Computed values

formula & symmetry & functional & remark & E$_{f}$ [eV atom⁻¹] & measured \\
\hline
GeBiSbTe4 & I-4m2 & GGA-PBE & - & -0.03 & - \\
Ti$_{4}$CN$_{3}$ & Cmmm, #65 & LDA & - & -2.09 & - \\
BaAl$_{2}$TiO$_{6}$ & R32, #155 & GGA-PBEsol & - & -2.78 & - \\
SrCaSn2O6 & I-42m & MACE-MPA-0 (machine-learned potential) & - & -2.36 & - \\
TiMn$_{2}$ & P6$_{3}$/mmc, #194 & GGA-PBEsol & doubtful: it includes the strain energy of another functional's geometry & -0.32 & formation enthalpy = -87 kJ/mol (give or take 0.023, at 298 K, by drop calorimetry) \\
Mn$_{4}$IrSi$_{7}$ & I$\bar{4}$m2, #119 & GGA-PBE & - & -0.22 & - \\
BiNbSe$_{4}$ & Cmmm, #65 & RPBE & doubtful: it includes the strain energy of another functional's geometry & -0.29 & - \\
Fe3PdPtNi & P3m1 & LDA & - & 0.03 & - \\
WPt$_{3}$Te$_{8}$ & Imm2, #44 & PET-OMAD-S (machine-learned potential) & doubtful: it includes the strain energy of another functional's geometry & -0.02 & - \\
LaNbSe$_{4}$ & P$\bar{4}$m2, #115 & GGA-PBE & doubtful: it includes the strain energy of another functional's geometry & -0.96 & - \\
PdNiSi$_{2}$ & P2$_{1}$/m, #11 & revPBE & doubtful: it includes the strain energy of another functional's geometry & -0.43 & - \\
Hf$_{3}$Mn$_{2}$Cu$_{9}$P$_{7}$ & Amm2, #38 & GGA-PBE & - & -0.38 & - \\
Mn$_{6}$InSnC$_{2}$ & P4/mmm, #123 & rSCAN & doubtful: it includes the strain energy of another functional's geometry & 0.03 & - \\
B$_{3}$P$_{2}$Sb & Cmc2$_{1}$, #36 & r²SCAN & - & -0.10 & - \\
ZrSi$_{5}$N$_{8}$ & R$\bar{3}$m, #166 & LDA & doubtful: it includes the strain energy of another functional's geometry & -1.19 & - \\
Sn$_{3}$Ge$_{5}$ & P$\bar{4}$3m, #215 & LDA & - & 0.04 & - \\
MnBiS3 & C2/m & rev-vdW-DF2 & - & -0.47 & - \\
PdS$_{2}$ & P$\bar{3}$m1, #164 & optB88-vdW & doubtful: it includes the strain energy of another functional's geometry & -0.33 & PdS2 (Pbca): formation enthalpy = -18.7 kcal/mol (298 K) \\
CoW$_{2}$Ge$_{3}$Si$_{3}$ & I4mm, #107 & GGA-PBEsol & - & -0.15 & - \\
LiLu4AlSe8 & F-43m & revTPSS & doubtful: it includes the strain energy of another functional's geometry & -1.65 & - \\
Ti$_{2}$Ta$_{2}$NbNi$_{5}$ & P4/mmm, #123 & GGA-PBEsol & - & -0.24 & - \\
CaAg & Cmcm, #63 & r²SCAN & - & -0.31 & formation enthalpy = -56 kJ/mol (by solution calorimetry) \\
Sc3AlO6 & Cm & GGA-PBE & doubtful: it includes the strain energy of another functional's geometry & -3.30 & - \\
ilmenite-type LiNbO3 & R-3 & SevenNet-l3i5 (machine-learned potential) & - & -2.46 & LiNbO3 (R3c): formation enthalpy = -1338 kJ/mol \\